According to PBE, MnTiO3-II (remark: not the ground state) has a volume per atom of 10.9 Å3/atom. As measured, MnTiO3 (R-3) has a volume of 10.89 Å³/atom (diffraction). According to r²SCAN, Ge_Sn in NaCl-type SnTe (on 1 of 16 sublattice sites) (remark: doubtful: the cells may differ in a second way, such as a distortion that only some of them made, so their differences needn't come from the stated change) has an a-axis length of 6.393 angstrom, a mean distance between the dopant and its 6 nearest neighbours of 3.152 angstrom and a volume change per atom of 1.017 %. According to r²SCAN, Zr_Sr in hexagonal SrPd5 intermetallic [P6/mmm] (on 1 of 6 sublattice sites) has an a-axis length of 5.370 angstrom, a lattice parameter c of 4.426 angstrom, a mean distance between the dopant and its 18 nearest neighbours of 3.268 angstrom and a volume change per atom of -1.111 %. At the PBEsol level, a (100)-oriented surface of orthorhombic NbIrSi (niobium iridium silicide) [Pnma] (6.4 Å thick film) shows a work function Φ of 4.88 eV. At the PBE+D3(BJ) level, HfZrN2Br2 [Pmm2] shows a volume per atom of 21.2 Å3/atom. At the revPBE level, a (11-20)-oriented surface of hexagonal RhCo intermetallic [P-6m2] (8.0 Å thick film) shows a work function Φ of 3.92 eV. According to rev-vdW-DF2, a neutral W interstitial in NbWTe4 [P-6m2] (24-atom cell) has a largest displacement of a host atom of 1.558 angstrom. According to HSE06@PBE, a (11-20)-oriented surface of trigonal CdZn2Se3 (cadmium zinc selenide) [P3m1] (6.2 Å thick film) has a calculated minimum direct band gap of 2.560 eV. At the RPBE level, monoclinic K6CSe [C2/m] (remark: doubtful: it relaxed to a cell whose proportions differ from the given one's by over 8%) shows a volume per atom of 45.3 Å3/atom. According to WC, a (11-20)-oriented surface of rhombohedral GaInO3 (gallium indium oxide) [R3c] (7.9 Å thick film) has an ionisation energy of 6.84 eV. According to PBEsol, a (10-10)-oriented trigonal LiSbTe2 surface [P-3m1] (7.4 Å thick film) has an ionisation energy of 5.02 eV. According to r2SCAN+D3(BJ)-ATM, Hf substituting for Zr in BaSrZr2O6 [I-42m] (1 in 8) has a substitution energy of -0.28 eV. According to PBEsol, a (11-20)-oriented trigonal Al3PAs2 surface [P3m1] (5.9 Å thick film) has a mean distance to the closest neighbouring atom of 2.397 angstrom, a geometric slab thickness excluding atomic radii of 4.502 angstrom and a shortest interatomic distance of 2.328 angstrom. At the r²SCAN level, Ga_Si in rhombohedral WSiC2 [R3m] (14.3% Ga-doped) shows an a-axis length of 3.137 angstrom, a lattice parameter c of 16.64 angstrom, a mean distance between the dopant and its 4 nearest neighbours of 2.065 angstrom and a volume change per atom of 1.548 %. According to GFN1-xTB (tight binding), Co substituting for Si (site 2 of 2) in Si4Ge3C [R3m] (under +3% of biaxial strain in the (111) plane, 1 in 16) has a density of states within about 0.4 eV of the Fermi energy of 0.360 states/eV per atom. According to PBE, orthorhombic BaSrTiPbO6 [Pmm2] has an ε(0) of 42.4.